Simulation summary

SnNaCsF6 (P3m1) by DFT (PBEsol) → crystal density 4.085 g/cm3, ⟨dNN⟩ 2.129 Å, unit cell dimension a 6.153 Å, lattice parameter c 4.818 Å, average distance from the Na site to its 12 nearest neighbors 3.176 Å
Bi2Sn6AuAg (P2) by DFT (PBEsol) → crystal density 9.203 g/cm3, ⟨dNN⟩ 2.874 Å, unit cell dimension a 6.625 Å, cell length b 6.603 Å, lattice parameter c 6.715 Å, lattice angle β of the conventional cell 118.2 °
eulytite (bismuth orthosilicate), ε_[001] = -1.6%, uniaxial by DFT (PBEsol) → crystal density 6.876 g/cm3, ⟨dNN⟩ 1.754 Å, d_min(Bi–first shell) 2.183 Å, longest Bi–X distance (X = first-shell neighbor) 2.200 Å, mean lateral strain ε_lat 0.285 % [lab value: unstrained Bi4Si3O12 (eulytite, I-43d): density = 6.6 g/cm³ (298 K, specific gravity)]
SnZrBa2O6 (P4/mmm) by DFT (PBEsol) → crystal density 6.682 g/cm3, ⟨dNN⟩ 2.244 Å, unit cell dimension a 4.175 Å, lattice parameter c 8.279 Å, average distance from the Sn site to its 6 nearest neighbors 2.075 Å
In5N4As (Imm2) by DFT (PBE) → crystal density 6.449 g/cm3, ⟨dNN⟩ 2.237 Å, unit cell dimension a 3.661 Å, cell length b 18.80 Å, lattice parameter c 5.276 Å, average distance from the N site to its 4 nearest neighbors 2.211 Å
cubic Laves phase Zn2Hf by DFT (PBEsol) → crystal density 10.84 g/cm3, ⟨dNN⟩ 2.706 Å, unit cell dimension a 7.236 Å, average distance from the Hf site to its 16 nearest neighbors 3.033 Å [lab value: a = 7.32 Å (experimental value quoted from Drašner and Blažina)]
ZnSn3O4 (C2/m) by rev-vdW-DF2 → crystal density 5.881 g/cm3, ⟨dNN⟩ 2.201 Å, unit cell dimension a 6.464 Å, cell length b 3.638 Å, lattice parameter c 23.32 Å, lattice angle β of the conventional cell 91.19 °
cubic rubidium calcium chloride by DFT-LDA → crystal density 2.709 g/cm3, ⟨dNN⟩ 2.825 Å, unit cell dimension a 5.219 Å, average distance from the Rb site to its 12 nearest neighbors 3.690 Å
VIrSi (P-62m) by DFT (PBE) → crystal density 10.68 g/cm3, ⟨dNN⟩ 2.449 Å, unit cell dimension a 6.238 Å, lattice parameter c 3.755 Å, average distance from the Ir site to its 4 nearest neighbors 2.411 Å
In2NP (P3m1) by DFT (PBE) → crystal density 5.442 g/cm3, ⟨dNN⟩ 2.309 Å, unit cell dimension a 3.882 Å, lattice parameter c 19.26 Å, mean radius of the first coordination shell around the indium site 2.365 Å
CdZnO2 (P3m1) by DFT (PBEsol) → crystal density 6.247 g/cm3, ⟨dNN⟩ 2.018 Å, unit cell dimension a 3.380 Å, lattice parameter c 5.636 Å, average distance from the Cd site to its 4 nearest neighbors 2.170 Å
ZrS2 (zirconium disulfide) (Fm-3m) by DFT (PBE) → crystal density 4.202 g/cm3, ⟨dNN⟩ 2.712 Å, unit cell dimension a 6.262 Å, average distance from the S site to its 4 nearest neighbors 2.712 Å [lab value: ZrS2 (hexagonal, P-3m1): density = 3.87 g/cm³]